Y2O2(O2) in #12 by Boltzmann equation in the hybrid HSE06 -> share of the lattice thermal conductivity that is tunnelling between modes at 300 K by the Boltzmann equation in HSE06 1.16 %, ratio of the best direction's lattice thermal conductivity to the worst's at 300 K by the Boltzmann equation in HSE06 1.18, lattice thermal conductivity in its worst direction at 300 K by the Boltzmann equation in HSE06 15.11 W/(m K), mean width of the phonons, as a share of their frequency, in HSE06 at 300 K 1.2 %, mean lattice thermal conductivity at 300 K by the Boltzmann equation in HSE06 16.93 W/(m K)
spinel Fe2GeO4 by Boltzmann equation in the hybrid HSE06 -> share of the lattice thermal conductivity that is tunnelling between modes at 300 K by the Boltzmann equation in HSE06 5.30 %, mean width of the phonons, as a share of their frequency, at 300 K by the Boltzmann equation in HSE06 1.88 %
Ca6SnO8 in Fm-3m by Boltzmann equation in the hybrid HSE06 -> share of the lattice thermal conductivity that is tunnelling between modes at 300 K by the Boltzmann equation in HSE06 4.96 %, ratio of the best direction's lattice thermal conductivity to the worst's at 300 K by the Boltzmann equation in HSE06 1.00, lattice thermal conductivity in its worst direction at 300 K by the Boltzmann equation in HSE06 8.09 W/(m K), mean width of the phonons, as a share of their frequency, at 300 K by the Boltzmann equation in HSE06 1.74 %, mean lattice thermal conductivity at 300 K by the Boltzmann equation in HSE06 8.09 W/(m K), mean lattice thermal conductivity in HSE06 at 300 K in grains of 20 nm 3.14 W/(m K)
CuBTeS in #9 by Boltzmann equation in the hybrid HSE06 -> share of the lattice thermal conductivity that is tunnelling between modes at 300 K by the Boltzmann equation in HSE06 1.29 %, ratio of the best direction's lattice thermal conductivity to the worst's at 300 K by the Boltzmann equation in HSE06 1.38, lattice thermal conductivity in its worst direction at 300 K by the Boltzmann equation in HSE06 5.45 W/(m K), mean width of the phonons, as a share of their frequency, at 300 K by the Boltzmann equation in HSE06 1.45 %, mean lattice thermal conductivity in HSE06 at 300 K 6.42 W/(m K)
Ho3OsO7 in C2221 by Boltzmann equation in the hybrid HSE06 -> share of the lattice thermal conductivity that is tunnelling between modes at 300 K by the Boltzmann equation in HSE06 24.21 %, mean width of the phonons, as a share of their frequency, at 300 K by the Boltzmann equation in HSE06 4.05 %
Mg2ZnN2 in #139 by Boltzmann equation in the hybrid HSE06 -> share of the lattice thermal conductivity that is tunnelling between modes at 300 K by the Boltzmann equation in HSE06 0.32 %, ratio of the best direction's lattice thermal conductivity to the worst's at 300 K by the Boltzmann equation in HSE06 1.03, lattice thermal conductivity in HSE06 at 300 K in the worst direction 46.3 W/(m K), mean width of the phonons, as a share of their frequency, at 300 K by the Boltzmann equation in HSE06 0.67 %, mean lattice thermal conductivity at 300 K by the Boltzmann equation in HSE06 47.29 W/(m K)
CaZnOS in #186 by Boltzmann equation in the hybrid HSE06 -> share of the lattice thermal conductivity that is tunnelling between modes at 300 K by the Boltzmann equation in HSE06 1.83 %, ratio of the best direction's lattice thermal conductivity to the worst's at 300 K by the Boltzmann equation in HSE06 1.31, lattice thermal conductivity in its worst direction at 300 K by the Boltzmann equation in HSE06 5.49 W/(m K), mean width of the phonons, as a share of their frequency, at 300 K by the Boltzmann equation in HSE06 1.75 %, mean lattice thermal conductivity in HSE06 at 300 K 6.6 W/(m K)
Ge(SeO3)2 in #14 by Boltzmann equation in the hybrid HSE06 -> share of the lattice thermal conductivity that is tunnelling between modes at 300 K by the Boltzmann equation in HSE06 2.54 %, ratio of the best direction's lattice thermal conductivity to the worst's at 300 K by the Boltzmann equation in HSE06 2.02, lattice thermal conductivity in its worst direction at 300 K by the Boltzmann equation in HSE06 6.54 W/(m K), mean width of the phonons, as a share of their frequency, at 300 K by the Boltzmann equation in HSE06 1.31 %, mean lattice thermal conductivity at 300 K by the Boltzmann equation in HSE06 9.49 W/(m K), mean lattice thermal conductivity in HSE06 at 300 K in grains of 20 nm 3.28 W/(m K)
Cd4TeS3 in R3m by Boltzmann equation in the hybrid HSE06 -> share of the lattice thermal conductivity that is tunnelling between modes at 300 K by the Boltzmann equation in HSE06 2.00 %, ratio of the best direction's lattice thermal conductivity to the worst's at 300 K by the Boltzmann equation in HSE06 1.22, lattice thermal conductivity in its worst direction at 300 K by the Boltzmann equation in HSE06 4.66 W/(m K), mean width of the phonons, as a share of their frequency, in HSE06 at 300 K 1.4 %, mean lattice thermal conductivity at 300 K by the Boltzmann equation in HSE06 5.35 W/(m K)
LaHfSbO6 in #149 by Boltzmann equation in the hybrid HSE06 -> share of the lattice thermal conductivity that is tunnelling between modes at 300 K by the Boltzmann equation in HSE06 2.69 %, ratio of the best direction's lattice thermal conductivity to the worst's at 300 K by the Boltzmann equation in HSE06 1.47, lattice thermal conductivity in its worst direction at 300 K by the Boltzmann equation in HSE06 4.78 W/(m K), mean width of the phonons, as a share of their frequency, in HSE06 at 300 K 1.3 %, mean lattice thermal conductivity at 300 K by the Boltzmann equation in HSE06 6.28 W/(m K)
Cd4ZnTe5 in R3m by Boltzmann equation in the hybrid HSE06 -> share of the lattice thermal conductivity that is tunnelling between modes at 300 K by the Boltzmann equation in HSE06 2.21 %, ratio of the best direction's lattice thermal conductivity to the worst's at 300 K by the Boltzmann equation in HSE06 1.04, lattice thermal conductivity in its worst direction at 300 K by the Boltzmann equation in HSE06 4.48 W/(m K), mean width of the phonons, as a share of their frequency, at 300 K by the Boltzmann equation in HSE06 2.16 %, mean lattice thermal conductivity at 300 K by the Boltzmann equation in HSE06 4.60 W/(m K), mean lattice thermal conductivity in HSE06 at 300 K in grains of 20 nm 1.19 W/(m K)
CaSiTeO6 in #149 by Boltzmann equation in the hybrid HSE06 -> share of the lattice thermal conductivity that is tunnelling between modes at 300 K by the Boltzmann equation in HSE06 1.15 %, ratio of the best direction's lattice thermal conductivity to the worst's at 300 K by the Boltzmann equation in HSE06 2.98, lattice thermal conductivity in HSE06 at 300 K in the worst direction 5.96 W/(m K), mean width of the phonons, as a share of their frequency, at 300 K by the Boltzmann equation in HSE06 0.86 %, mean lattice thermal conductivity at 300 K by the Boltzmann equation in HSE06 13.83 W/(m K)
Cu2MgSiSe2S2 in #5 by Boltzmann equation in the hybrid HSE06 -> share of the lattice thermal conductivity that is tunnelling between modes at 300 K by the Boltzmann equation in HSE06 2.69 %, ratio of the lattice thermal conductivity in HSE06 at 300 K in the best direction to that in the worst 1.15, lattice thermal conductivity in HSE06 at 300 K in the worst direction 3.90 W/(m K), mean width of the phonons, as a share of their frequency, in HSE06 at 300 K 3.0 %, mean lattice thermal conductivity at 300 K by the Boltzmann equation in HSE06 4.18 W/(m K)
HfNbO4 in #109 by Boltzmann equation in the hybrid HSE06 -> share of the lattice thermal conductivity that is tunnelling between modes at 300 K by the Boltzmann equation in HSE06 5.12 %, mean width of the phonons, as a share of their frequency, at 300 K by the Boltzmann equation in HSE06 1.94 %
Sr4PdO6 in #167 by Boltzmann equation in the hybrid HSE06 -> share of the lattice thermal conductivity that is tunnelling between modes at 300 K by the Boltzmann equation in HSE06 12.29 %, ratio of the best direction's lattice thermal conductivity to the worst's at 300 K by the Boltzmann equation in HSE06 1.25, lattice thermal conductivity in its worst direction at 300 K by the Boltzmann equation in HSE06 3.14 W/(m K), mean width of the phonons, as a share of their frequency, at 300 K by the Boltzmann equation in HSE06 2.02 %, mean lattice thermal conductivity in HSE06 at 300 K 3.4 W/(m K)
AuScO2 in #166 by Boltzmann equation in the hybrid HSE06 -> share of the lattice thermal conductivity that is tunnelling between modes at 300 K by the Boltzmann equation in HSE06 0.67 %, ratio of the best direction's lattice thermal conductivity to the worst's at 300 K by the Boltzmann equation in HSE06 1.62, lattice thermal conductivity in its worst direction at 300 K by the Boltzmann equation in HSE06 17.70 W/(m K), mean width of the phonons, as a share of their frequency, in HSE06 at 300 K 1.4 %, mean lattice thermal conductivity in HSE06 at 300 K 21.38 W/(m K)
LiMnVO4 in #63 by Boltzmann equation in the hybrid HSE06 -> share of the lattice thermal conductivity that is tunnelling between modes at 300 K by the Boltzmann equation in HSE06 8.89 %, mean width of the phonons, as a share of their frequency, at 300 K by the Boltzmann equation in HSE06 5.36 %
BeGeAs2 in I-42d by Boltzmann equation in the hybrid HSE06 -> share of the lattice thermal conductivity that is tunnelling between modes at 300 K by the Boltzmann equation in HSE06 0.29 %, ratio of the best direction's lattice thermal conductivity to the worst's at 300 K by the Boltzmann equation in HSE06 1.02, lattice thermal conductivity in its worst direction at 300 K by the Boltzmann equation in HSE06 49.87 W/(m K), mean width of the phonons, as a share of their frequency, at 300 K by the Boltzmann equation in HSE06 0.23 %, mean lattice thermal conductivity at 300 K by the Boltzmann equation in HSE06 50.60 W/(m K), mean lattice thermal conductivity in HSE06 at 300 K in grains of 20 nm 5.75 W/(m K)
CsCuHfTe3 in #11 by Boltzmann equation in the hybrid HSE06 -> share of the lattice thermal conductivity that is tunnelling between modes at 300 K by the Boltzmann equation in HSE06 15.06 %, ratio of the best direction's lattice thermal conductivity to the worst's at 300 K by the Boltzmann equation in HSE06 3.74, lattice thermal conductivity in its worst direction at 300 K by the Boltzmann equation in HSE06 0.31 W/(m K), mean width of the phonons, as a share of their frequency, at 300 K by the Boltzmann equation in HSE06 3.78 %, mean lattice thermal conductivity in HSE06 at 300 K 0.696 W/(m K)
orthorhombic ZnGeN2 in #33 by Boltzmann equation in the hybrid HSE06 -> share of the lattice thermal conductivity that is tunnelling between modes at 300 K by the Boltzmann equation in HSE06 0.34 %, ratio of the best direction's lattice thermal conductivity to the worst's at 300 K by the Boltzmann equation in HSE06 1.08, lattice thermal conductivity in its worst direction at 300 K by the Boltzmann equation in HSE06 62.46 W/(m K), mean width of the phonons, as a share of their frequency, at 300 K by the Boltzmann equation in HSE06 0.72 %, mean lattice thermal conductivity in HSE06 at 300 K 64.8 W/(m K)
Hf3Ni3Sb4 in I-43d by Boltzmann equation in the hybrid HSE06 -> share of the lattice thermal conductivity that is tunnelling between modes at 300 K by the Boltzmann equation in HSE06 6.30 %, ratio of the best direction's lattice thermal conductivity to the worst's at 300 K by the Boltzmann equation in HSE06 1.00, lattice thermal conductivity in its worst direction at 300 K by the Boltzmann equation in HSE06 3.30 W/(m K), mean width of the phonons, as a share of their frequency, in HSE06 at 300 K 0.9 %, mean lattice thermal conductivity in HSE06 at 300 K 3.3 W/(m K) [expt.: thermal conductivity 2.7 W/(m K) (polycrystal, 295 K, measured total thermal conductivity)]
ZnGa4As4S in R3m by Boltzmann equation in the hybrid HSE06 -> share of the lattice thermal conductivity that is tunnelling between modes at 300 K by the Boltzmann equation in HSE06 0.90 %, ratio of the best direction's lattice thermal conductivity to the worst's at 300 K by the Boltzmann equation in HSE06 1.32, lattice thermal conductivity in its worst direction at 300 K by the Boltzmann equation in HSE06 16.81 W/(m K), mean width of the phonons, as a share of their frequency, at 300 K by the Boltzmann equation in HSE06 1.06 %, mean lattice thermal conductivity at 300 K by the Boltzmann equation in HSE06 20.34 W/(m K), mean lattice thermal conductivity in HSE06 at 300 K in grains of 20 nm 3.98 W/(m K)
delafossite AgGaO2 in #166 by Boltzmann equation in the hybrid HSE06 -> share of the lattice thermal conductivity that is tunnelling between modes at 300 K by the Boltzmann equation in HSE06 0.80 %, ratio of the best direction's lattice thermal conductivity to the worst's at 300 K by the Boltzmann equation in HSE06 1.50, lattice thermal conductivity in its worst direction at 300 K by the Boltzmann equation in HSE06 18.93 W/(m K), mean width of the phonons, as a share of their frequency, at 300 K by the Boltzmann equation in HSE06 1.64 %, mean lattice thermal conductivity at 300 K by the Boltzmann equation in HSE06 22.07 W/(m K), mean lattice thermal conductivity in HSE06 at 300 K in grains of 20 nm 8.17 W/(m K)
Na3TlFe2O6 in #12 by Boltzmann equation in the hybrid HSE06 -> share of the lattice thermal conductivity that is tunnelling between modes at 300 K by the Boltzmann equation in HSE06 12.87 %, mean width of the phonons, as a share of their frequency, at 300 K by the Boltzmann equation in HSE06 4.32 %